At the BLYP+D3 level, CaH2 in No. 225 shows a volume per atom of 13.1 Å³/atom. Experiment gives CaH2 (Pnma) a volume of 12.25 Å³/atom (150 K, diffraction).